Computed values

As measured, Ag2O3 (Fdd2) has a volume of 12.36 Å³/atom (diffraction). disilver trioxide (Fdd2) was studied in AM05, where its average volume per atom equals 12.5 Å³ per atom. InGa2S2 (R3m) was studied in GGA-PBEsol, where its average volume per atom equals 20.0 Å³ per atom. Within optPBE-vdW, SrMg3La2 (P4/mmm) is found to have an average volume per atom of 32.9 Å³ per atom. Ba2Zn (C2/m) was studied in HSE06 hybrid DFT, where its average volume per atom equals 44.6 Å³ per atom. In the lab, Fe3O4 (Fd-3m) at ambient pressure shows a volume of 10.57 Å³/atom (293 K, diffraction). magnetite (ferrosoferric oxide) (Fd-3m) (at 5 GPa) was studied in r2SCAN+rVV10, where its average volume per atom equals 10.5 Å³ per atom. ZrNi2Cu (I4/mmm) was studied in GGA-PBEsol, where its average volume per atom equals 13.1 Å³ per atom. Within r2SCAN meta-GGA, Cs2AgGaF6 (Fm-3m) is found to have an average volume per atom of 17.0 Å³ per atom. Within r2SCAN meta-GGA, Cu4SnPbTe6 (Cm) is found to have an average volume per atom of 29.2 Å³ per atom.